Computed values

- Ca2ZnNSb [P21/m]: SevenNet-0 (machine-learned potential) formation energy -0.80 eV per atom
- Mn3PdNi4 [Pmm2]: PET-OMat-S (machine-learned potential) (remark: not the ground state) V/N 12.2 A^3/atom
- 4H-ZnS [P63mc], +2% uniaxial strain along [0001]: SevenNet-l3i5 (machine-learned potential) total energy per atom referenced to zero strain 2.628 meV/atom, σ_uniaxial (tensile > 0) 2.087 GPa
- Hf4Pt2In5 [P2/m]: PET-MAD-S 1.6 (machine-learned potential) V/N 20.9 A^3/atom
- ScBiO3 [Cc], at a pressure of 10 GPa: HSE06 computed minimum direct band gap 3.696 eV
- NaAuSe2 [C2/m]: HSE06 DOS near EF (about ±0.2 eV) 0.091 states/eV per atom
- AsS2 [C2/m], under uniaxial strain of +2% in the [010] direction: vdW-DF-C09 computed minimum direct band gap 1.537 eV
- ordered PbSe0.8Te0.2 [P-3m1]: r2SCAN CBM effective mass 0.23 m_0
- YCu2AlGe [I4mm], at a pressure of 5 GPa: r2SCAN DOS near EF (about ±0.2 eV) 0.295 states/eV per atom
- HfIr5In4 [P4/mmm]: r2SCAN DOS near EF (about ±0.2 eV) 0.271 states/eV per atom
- RuPt [P4/mmm]: LDA V/N 13.8 A^3/atom
- Mn2NiSn [P4/mmm]: PBEsol formation energy 0.03 eV per atom
- CsGaSe2 [Immm], at a pressure of 8 GPa: revTPSS computed bandgap energy 1.86 eV
- IrCo6Pt [P-6m2]: r2SCAN+rVV10 computed bandgap energy 0.00 eV
- rock-salt yttrium monosulfide [Fm-3m]: r2SCAN DOS near EF (about ±0.2 eV) 0.438 states/eV per atom, average vF 9.032 10⁵ m/s
- CaWO4 (calcium tungstate) [I41/a], +2.25% [110]/[001] shear strain: PBEsol E_onset (α = 10 μm⁻¹) 4.426 eV, power reflection coefficient at 589 nm 15.08 %, refractive index n (λ = 589 nm) 2.270, k at 589 nm 0.000, refractive index n (λ = 193 nm) 2.248, k at 193 nm 0.927; vs observed: unstrained CaWO4 (scheelite, I41/a): refractive index = 1.918 (at 589 nm)
- PbCO3 (lead carbonate) [Pmmn]: rev-vdW-DF2 CBM effective mass 1.65 m_0
- YSc4GaN6 [P2/m], under uniaxial strain of +3% in the [100] direction: r2SCAN CBM effective mass 0.29 m_0
- ordered MoS1.75Te0.25 [P3m1]: rVV10 bulk modulus B 55 GPa
- CaHOBr [P63mc]: optB88-vdW modulus of rigidity (Hill average) 20.13 GPa, modulus of elasticity (Hill average) 52.44 GPa, elastic tensor component C11 81.41 GPa, elastic tensor component C12 36.56 GPa, elastic tensor component C13 25.57 GPa
- orthorhombic iron disilicide, (100) in-plane biaxial strain of -3%: TASK directional harmonic mean hole mass ⟨1/mh*⟩⁻¹ 0.824 m_0; vs observed: unstrained FeSi2 (Cmce): hole mass = 0.9 m_e (multi-band fit to Udono's measured conductivity)
- Sc4Pd3Zn [P4/mmm]: PBEsol cell parameter a 3.298 Å, lattice parameter c 12.90 Å, density 6.681 g/cc, mean nearest-neighbour distance 2.832 Å
- C2Cl4N3Bi [Cmcm]: HISS computed bandgap energy 0.00 eV
- MgRh4Al3 [Cmmm]: MS-PBEl DOS near EF (about ±0.2 eV) 0.171 states/eV per atom